crystal & space group & case & lab value & theory & result \\
\hline
LiScO2 & I41/amd & - & - & r²SCAN & formation energy -3.26 eV/atom \\
Sn in OFF-type silica with 2 Ge & - & - & - & our DFT code (PBE-D4) & BE of H$_{2}$O 60.1 kJ mol⁻¹; BE of CH$_{3}$CN 89.7 kJ mol⁻¹; mass density (ρ) 1.78 g/cm³; maximum diameter of a sphere that can diffuse through 6.0 Å \\
orthorhombic Sr$_{2}$ScSn$_{2}$ & Cmmm & - & - & GGA-PBE & cell volume per atom 33.0 Å^3/atom \\
rhombohedral Hf$_{6}$Ti$_{5}$N$_{12}$ & R$\bar{3}$m & (0001) face & - & r²SCAN & γ$_{surf}$ 0.06 J/m2 \\
cubic polonium dioxide & Fm$\bar{3}$m & - & volume 14.93 Å³/atom (diffraction) & r²SCAN & cell volume per atom 13.5 Å^3/atom \\
monoclinic BiZrF$_{7}$ & P2$_{1}$ & - & - & r²SCAN & magnetic moment 0.00 μ_B/atom \\
MoS2, doped with 10^16.65 cm⁻³ Ta, grown at 400 °C with anion share 0 & - & - & - & VASP (PBEsol with hybrid band edges) & common logarithm of the number of holes per cubic centimeter 16.09; log10 of the solubility limit in cm⁻³ 20.28; dopant chemical potential relative to saturation -0.820 eV \\
Rh/Ir/Ru(0001) (ε = +2%) & - & - & - & RPBE & normalized first moment of the d-projected DOS -1.72 eV; lowest ΔE for place exchange with the second layer 0.21 eV; electrode potential for dissolution 0.783 V \\
rhombohedral Al$_{4}$Si$_{2}$C$_{5}$ & R$\bar{3}$m & - & - & r²SCAN & ρ$_{calc}$ 3.07 g/cm³; formation energy with respect to competing phases 72 meV per atom; cohesion energy 5.79 eV/atom \\
trigonal Ba$_{2}$Ce$_{4}$Rh$_{11}$ & P$\bar{3}$m1 & - & - & GGA-PBE & magnetic moment 0.00 μ_B/atom \\
cubic zinc(II) oxide & F$\bar{4}$3m & (1 1 0) face & ZnO (P63mc): ionisation energy 7.47 eV (valence band maximum relative to vacuum) & r²SCAN+rVV10 & ionisation energy 6.09 eV \\
Rb2Cu9S6 & Pmm2 & - & - & r²SCAN & ρ$_{calc}$ 4.91 g/cm³; formation energy with respect to competing phases 20 meV per atom; cohesion energy 3.68 eV/atom; density of states at the Fermi level 0.22 per eV per atom \\